Simulation summary

AgCl6Na2Y (R3)
functional: LDA
remark: doubtful
hole eff. mass (directional harmonic avg.): 2.465 m0

BaCu2GeSe4 (I222)
functional: rev-vdW-DF2
Hill shear modulus: 14.09 GPa
modulus of elasticity (Hill average): 36.70 GPa
Poisson's ratio (Hill): 0.302
longitudinal sound speed in the polycrystalline material: 3.118 km/s
transverse wave speed cT in a polycrystalline solid: 1.659 km/s
θD from the mean sound velocity: 185.2 K

yttrium orthoaluminate (YAlO3) (R32)
functional: r²SCAN
volumetric mass density: 4.787 g/cm³
nearest-neighbor distance averaged over all atoms: 2.007 Å
a: 5.349 Å
c-axis lattice parameter: 13.77 Å
mean distance d_avg of the 6 nearest atoms from the Y site: 2.268 Å
measured: YAlO3 (orthorhombic perovskite, Pnma): density 5.35 g/cm³

HLaO (F-43m)
functional: r²SCAN+D3(BJ)
mean atomic volume: 15.1 A^3/atom

HfO3Zn (R-3)
functional: r²SCAN
volumetric mass density: 8.406 g/cm³
nearest-neighbor distance averaged over all atoms: 2.032 Å
a: 5.334 Å
c-axis lattice parameter: 14.04 Å
average bond length from Hf to its 6 closest atoms: 2.094 Å

CaFr2H4 (I4/mmm)
functional: r²SCAN+SOC
hole eff. mass (directional harmonic avg.): 0.935 m0

CsBaIrH6 (F-43m)
functional: r²SCAN
lowest optical-branch frequency at the BZ center (negative for an imaginary mode): 71.20 1/cm
⟨ε∞⟩: 3.369
isotropically averaged refractive index n(λ → ∞): 1.836
double refraction (ne − no): 0.000

LaNi2P2 (I4/mmm), under 2.5 GPa
functional: PBEsol
mean atomic volume: 14.7 A^3/atom
measured: LaNi2P2 (I4/mmm) at ambient pressure: volume 15.47 Å³/atom (diffraction)